DFT results

HSE06 predicts that a Sb substitutional on Si (SbSi) in tetragonal Ag2SiTe4Zn (I-42m) (1-in-5 replacement) has a maximum site-projected spin moment of 0.132 μB.
r²SCAN+SOC gives a tetragonal GeSbV(100) slab (P4/nmm) (3.6-Å-thick slab) a maximum site-projected spin moment of 2.008 μB and a maximum absolute local orbital moment of 0.025 μB.
PBEsol gives the (110) surface of Fr3FeF6 (Fm-3m) (13.5 Å film) a maximum site-projected spin moment of 4.033 μB.
HSE06 gives a monoclinic BaCoO8Te2(100) slab (C2/m) (12.7-Å-thick slab) a maximum site-projected spin moment of 2.679 μB.
r2SCAN gives a neutral missing Zr atom (VZr) in double perovskite CaF6He2Zr (40-atom simulation cell) (remark: doubtful: the cell's symmetry or starting geometry may have kept it from a lower structure) a maximum site-projected spin moment of 0.670 μB.
HSEsol predicts that tetragonal F2Fe2OSe2Sr2 (I4/mmm) has a maximum site-projected spin moment of 3.453 μB.
HSE06 gives double perovskite strontium cobalt tungstate (I4/m) (remark: not the ground state) a maximum site-projected spin moment of 2.713 μB. As measured, Sr2CoWO6 (P21/c) has an ordered moment of 2.35 μB (powder, for Co, 4 K, neutron diffraction).
PBEsol gives a neutral Y-on-Ru antisite (YRu) in cubic H6KRuY (F-43m) (72-atom simulation cell) (remark: doubtful: two programs disagree under PBEsol) a maximum site-projected spin moment of 0.148 μB.
HISS predicts that a (001) slab of monoclinic potassium manganese trichloride (KMnCl3) (P21/m) (8.0-Å-thick slab) (remark: not the ground state) has a maximum site-projected spin moment of 4.530 μB.
optPBE-vdW gives the (100) surface of BaYb2NiO5 (Immm) (5.5 Å film) (remark: doubtful: the cells may be in different spin or electronic states, so their differences needn't come from the stated change; 4f moments left out) a maximum site-projected spin moment of 1.442 μB.
MGGAC predicts that a neutral missing Sn atom (VSn) in orthorhombic ordered Sn0.125Ge0.125Si0.75 (Pmm2) (32-atom simulation cell) has a maximum site-projected spin moment of 0.001 μB.
optB86b-vdW+U gives orthorhombic CuGeO3 (Pmma) (remark: not the ground state) a maximum site-projected spin moment of 0.720 μB.
PBEsol gives orthorhombic BiGd3O7 (Cmcm) a maximum site-projected spin moment of 6.880 μB.
HSE06 predicts that a (100) slab of tetragonal gadolinium ditelluride (GdTe2) (P4/nmm) (8.8-Å-thick slab) has a maximum site-projected spin moment of 7.082 μB.
optB88-vdW gives KFeAgF6 (C2) a maximum site-projected spin moment of 4.013 μB.
LDA gives monoclinic CoNa2O4Sn (P2/m) a maximum site-projected spin moment of 2.522 μB.